{"formula": "orthorhombic lead titanate", "sg": "Amm2", "case": "(001) in-plane biaxial strain of -1%", "xc": "PBE+SOC", "calculated bandgap [eV]": 2.15}
{"formula": "tetragonal germanium dioxide", "sg": "P4₁2₁2", "case": "at 6 gigapascals", "xc": "HSEsol", "calculated bandgap [eV]": 5.17, "measured": "GeO2 (rutile, P42/mnm) at ambient pressure: band gap 4.68 eV"}
{"formula": "orthorhombic niobium pentoxide", "sg": "Pmm2", "xc": "DFT (PBE)", "calculated bandgap [eV]": 1.18, "measured": "Nb2O5 (Pbam): band gap 3.35 eV (powder, diffuse reflectance)"}
{"formula": "monoclinic In₄Al₂As₅Sb", "sg": "Cm", "case": "+2% (100) biaxial strain, out-of-plane dimension fixed", "xc": "HSE06 hybrid DFT", "calculated bandgap [eV]": 0.69}
{"formula": "orthorhombic In₂BSbAs₂", "sg": "Imm2", "case": "-2.25% (001) biaxial strain, out-of-plane dimension fixed", "xc": "DFT (PBEsol)", "calculated bandgap [eV]": 0.18}
{"formula": "rhombohedral Bi₂RuFeO₆", "sg": "R3", "xc": "HSE06 hybrid DFT", "remark": "doubtful", "calculated bandgap [eV]": 0.00}
{"formula": "cubic Pb₂ZrRuO₆", "sg": "Fm3̄m", "case": "at 8 gigapascals", "xc": "HSE06 hybrid DFT", "calculated bandgap [eV]": 0.00}
{"formula": "trigonal AgIn", "sg": "P3m1", "case": "-0.8% strain applied along the [0001] axis", "xc": "DFT-LDA", "calculated bandgap [eV]": 0.00}
{"formula": "cubic ScGe₂TaO₆", "sg": "Fm3̄m", "case": "at 8 gigapascals", "xc": "mBJ", "calculated bandgap [eV]": 2.74}
{"formula": "YScGaN3", "sg": "Imm2", "xc": "PBEsol0", "calculated bandgap [eV]": 2.64}
{"formula": "tetragonal mercurous tungstate", "sg": "I4/mmm", "xc": "r2SCAN meta-GGA", "calculated bandgap [eV]": 0.00}
{"formula": "monoclinic TaNbO₅", "sg": "Pm", "xc": "DFT (PBEsol)", "calculated bandgap [eV]": 1.68}
{"formula": "rhombohedral GaAlSb₂", "sg": "R3m", "xc": "GW (G₀W₀@PBEsol)", "calculated bandgap [eV]": 0.48}
{"formula": "rock-salt RbBr", "sg": "Fm-3m", "case": "+1.5% biaxial strain in the (110) plane", "xc": "GW (G₀W₀@PBE)", "calculated bandgap [eV]": 6.57, "measured": "unstrained RbBr (rocksalt, Fm-3m): band gap 7.4 eV"}
{"formula": "In2Ga4NSb5", "sg": "P3m1", "xc": "DFT-LDA", "calculated bandgap [eV]": 0.00}
{"formula": "trigonal Hg₂STe", "sg": "P3m1", "xc": "SCAN", "calculated bandgap [eV]": 0.00}
{"formula": "HfSi5N8", "sg": "Pm", "xc": "WC", "calculated bandgap [eV]": 2.85}
{"formula": "monoclinic Ga₂Sb₂PAs₃", "sg": "Cm", "case": "using the Ga₂Al₂PAs₃ cell parameters", "xc": "DFT (PBEsol)", "calculated bandgap [eV]": 0.00}
{"formula": "GaAl7As8", "sg": "C2/m", "case": "-2.25% uniaxial strain along [100], other dimensions held", "xc": "WC", "calculated bandgap [eV]": 0.00}
{"formula": "hexagonal WSSe", "sg": "P6̄m2", "xc": "DFT-LDA", "calculated bandgap [eV]": 0.85, "measured": "WSSe (P3m1): optical gap 1.84 eV (film, 1 layer, photoluminescence band centre)"}
{"formula": "SrCaHfZrO6", "sg": "F-43m", "xc": "HSE06@PBE", "calculated bandgap [eV]": 5.38}
{"formula": "trigonal TaMoSSe₃", "sg": "P3m1", "case": "(0001) in-plane biaxial strain of +1%", "xc": "r2SCAN+rVV10", "calculated bandgap [eV]": 0.00}
{"formula": "trigonal GeBiSb₃Te₇", "sg": "P3m1", "case": "(0001) in-plane biaxial strain of +3%", "xc": "GW (G₀W₀@PBEsol)", "remark": "doubtful: the step to a band edge, which was taken from another method's bands, may not hold here", "calculated bandgap [eV]": 0.21}
{"formula": "indium phosphide", "case": "[110]–[001] shear strain: +3.6%", "xc": "HSE06@PBE", "calculated bandgap [eV]": 0.94, "measured": "unstrained InP (sphalerite, F-43m): band gap 1.35 eV (at Γ)"}